| Compound | Symmetry | System | Method | Remark | Computed E_g [eV] | measured |
|---|---|---|---|---|---|---|
| Cs2MgSnTe4(100) surface | I-42m | 9.0-Å-thick slab | N12-SX | - | 2.4 | - |
| potassium manganese trichloride (KMnCl3) | P4/mbm | - | BLYP | not the ground state | 1.1 | - |
| Ni3Al2(100) surface | Fdd2 | 4.2-Å-thick slab | r2SCAN meta-GGA | - | 0.0 | - |
| TlTaF6 | Fm-3m | - | r2SCAN meta-GGA | - | 5.5 | - |
| Nb4VSn2(0001) surface | R-3m | 13.1-Å-thick slab | r2SCAN meta-GGA | - | 0.0 | - |
| Ti3MoC3(001) surface | Cmcm | 4.3-Å-thick slab | HSE12s | doubtful | 0.3 | - |
| NaBeP(11-20) surface | P63/mmc | 9.2-Å-thick slab | DFT-LDA | - | 1.6 | - |
| Zr3TiRh4(110) surface | P4/mmm | 8.8-Å-thick slab | HSE06 hybrid DFT | - | 0.0 | - |
| NiAs-type aluminum monophosphide(11-20) surface | P63/mmc | 10.7-Å-thick slab | HSE06 hybrid DFT | - | 0.0 | bulk AlP (F-43m): band gap 2.45 eV (300 K) |
| vysotskite (palladium monosulfide) | - | - | OFR2 | doubtful: the gap is so narrow that the bands may be crossed or inverted | 0.1 | band gap 1.6 eV (approximate, n-type) |
| GaAlPAs(11-20) surface | P3m1 | 3.9-Å-thick slab | GW (G0W0@r2SCAN) | - | 3.7 | - |
| Sr4Ag(101) surface | I4/m | 11.2-Å-thick slab | HSE12s | - | 0.0 | - |
| Cd5Se2Te3(100) surface | Imm2 | 4.5-Å-thick slab | PBEsol+D3(BJ) | - | 2.2 | bulk CdSe0.4Te0.6 (alloy): band gap 1.32 eV (minimum of gap versus composition) |
| cesium hydrogen fluoride (CsHF2) | C2/m | - | optPBE-vdW | - | 5.9 | - |
| SrMg3Cu | P21/m | (001) surface, 13.7 Å film | HSE06 hybrid DFT | - | 0.0 | - |
| Cs2NaLiTeSe | I212121 | - | HSE06 hybrid DFT | - | 3.1 | - |
| MoCr | - | (110)-oriented slab, thickness: approx. 10 Å | DFT (PBEsol) | - | 0.0 | - |
| SrIr2Si2(100) surface | I4/mmm | 8.2-Å-thick slab | DFT (PBEsol) | - | 0.0 | - |
| NaAlSe2(001) surface | C2/m | 11.3-Å-thick slab | HISS | - | 4.1 | - |
| BaCu2Si(010) surface | Pmmn | 13.1-Å-thick slab | HSE06 hybrid DFT | - | 0.0 | - |
| Co2PdNi | I-4m2 | (100) surface, 5.4 Å film | DFT (PBEsol) | - | 0.0 | - |
| CsCuF3(101) surface | P4/mbm | 8.4-Å-thick slab | DFT (PBEsol) | - | 0.0 | - |
| chalcopyrite zinc silicon diarsenide | I-42d | - | DFT (PBEsol) | - | 1.0 | band gap 1.7 eV |
| Mo8Ru(110) surface | I4/mmm | 19.8-Å-thick slab | HISS | - | 0.0 | - |
| UPt | R-3m | - | PBEsol+SOC | - | 0.0 | UPt (phase not stated): band gap 0 eV (a metal, no gap) |
| RuPtNiAl3 | P4mm | - | HSE06 hybrid DFT | - | 0.0 | - |
| YScTaNbO8 | P2 | - | GW (G0W0@PBEsol) | - | 5.5 | - |
| Sb2OSSe | C2/m | free-standing 2D crystal, 2 layers thick | HISS+SOC | - | 2.3 | - |
| Y4PtZn2Al | R-3m | - | r2SCAN+SOC | - | 0.0 | - |
| SrAu2ZnSn(100) surface | I-4m2 | 8.8-Å-thick slab | HISS | - | 0.0 | - |
| LaY5Sb6(010) surface | C2/m | 19.6-Å-thick slab | optPBE-vdW | - | 0.0 | - |
| U2N2ICl | P4mm | - | DFT (PBEsol) | doubtful | 0.0 | - |